Computed values

1. scandium nitride, (001) slab, about 14 Å thick, with Ti for the outermost Sc: GGA-PBEsol work function Φ 3.2 eV
2. PbSiCSn (No. 25), isolated sheet, 2 layers: vdW-DF-cx (remark: doubtful) work function Φ 4.3 eV
3. CoNiSi2 (001) surface (No. 4), 4.5 Å film: GGA-PBE work function Φ 4.7 eV
4. AlCu, (11-20) slab, about 10 Å thick, with In for the outermost Al: LDA+SOC work function Φ 4.4 eV
5. BiSbSe3, P replacing Se (next to 3 Sb) in a sheet, 1 in 21: GGA-PBEsol (remark: doubtful) work function Φ 5.5 eV
6. TiNiCu (110) surface (No. 107), 4.4 Å film: GGA-PBE work function Φ 4.3 eV
7. TaMoSe4, Bi replacing Ta in a sheet, 16.7% Bi: RPBE work function Φ 5.2 eV
8. fcc aluminum (111) surface, 9.3 Å film: r2SCAN meta-GGA work function Φ 4.1 eV; vs observed: work function = 4.25 eV (fcc, (111) face)
9. PtS-type platinum(II) oxide (101) surface, 10.7 Å film: r2SCAN meta-GGA work function Φ 5.5 eV
10. ordered Hf3TaTe0.5S0.5Se7, neutral Hf vacancy defect (site 3 of 4) in a sheet, 24-atom cell: GGA-PBEsol work function Φ 5.7 eV
11. hcp copper (0001) surface, 8.2 Å film: revPBE work function Φ 4.6 eV; vs observed: Cu (Fm-3m): work function = 4.7 eV (approximate value, photoelectric)
12. ordered NiGe0.5Si0.5 (010) surface (No. 11), 3.4 Å film: GGA-PBE work function Φ 4.5 eV
13. ZrGeSi (010) surface (No. 43), 4.6 Å film: GGA-PBE work function Φ 3.8 eV
14. Ag, (0001) film, about 7 Å thick: RPBE work function Φ 4.4 eV
15. ordered Zr0.2Ti0.8N (001) surface (No. 87), 4.3 Å film: GGA-PBE work function Φ 2.5 eV
16. InScTe3 (No. 8), isolated sheet, 3 layers: r2SCAN meta-GGA (remark: doubtful) work function Φ 4.8 eV
17. Cr2TiS4 (001) surface (No. 12), 15.8 Å film: r2SCAN meta-GGA (remark: doubtful) work function Φ 4.8 eV
18. Ni2AsI, (11-20) film, about 8 Å thick (on the ordered crystal's own axes), with Br for the outermost I: DFT-LDA work function Φ 5.4 eV
19. CoCu (11-20) surface (No. 187), 6.1 Å film: GGA-PBEsol work function Φ 4.6 eV
20. HfWN2 (11-20) surface (No. 187), 7.3 Å film: DFT-LDA work function Φ 4.4 eV
21. iron, (001) slab, about 14 Å thick, with Co for the outermost Fe: r2SCAN meta-GGA (remark: doubtful) work function Φ 4.5 eV
22. TiSnS4 (No. 12), isolated sheet, 2 layers: DFT-LDA work function Φ 6.5 eV
23. Co3Si (P63/mmc), (0001) surface, 7.8 Å film: GGA-PBEsol work function Φ 5.0 eV
24. epsilon-Cu3Sn (Pmmn), (100) surface, 6.4 Å film: PBEsol+D3(BJ) work function Φ 4.7 eV